First-principles data

## Ni3AgAl4 (P4/mmm)
PBEsol results
formation energy per atom: -0.53 eV atom⁻¹

## Hf6MnZn5 (Immm, orthorhombic), Hf_Zn^{×} (next to 8 Hf), 24-atom simulation cell
HSE06 results
N(E) within ~0.4 eV of E_F: 0.446 states/eV per atom
DOS spin polarization near E_F: -15.56 %
total spin moment per cell: 4.108 Bohr magnetons
maximum local spin moment: 1.055 Bohr magnetons

## RuRhGa2 (P4/mmm, tetragonal), Rh_Ga^{×}, 32-atom simulation cell
PBEsol results
N(E) within ~0.4 eV of E_F: 0.512 states/eV per atom

## Mo2Se3Te (P2/m), sheet, 3 layers
HSE12s results
theoretical bandgap: 1.29 eV
measured: Mo2Se3Te (alloy, P63/mmc): optical gap 1.42 eV (1 layer, photoluminescence peak)

## ZrTeS4 (P2/m, monoclinic), sheet, 1-layer slab
r2SCAN+D3(BJ) results
electron affinity χ: 4.75 eV

## HfAg4Au4 (Cm, monoclinic)
r2SCAN results
formation energy per atom: -0.12 eV atom⁻¹

## TaSn2S2Se4 (C2/m), sheet, 2 layers
HSE06+D3(BJ) results
E_vac − E_F: 5.50 eV

## Mn2AsSb(11-20) surface (P-6m2, hexagonal), film thickness 5.6 Å
r2SCAN results
total magnetic moment per atom: 1.90 μ_B/atom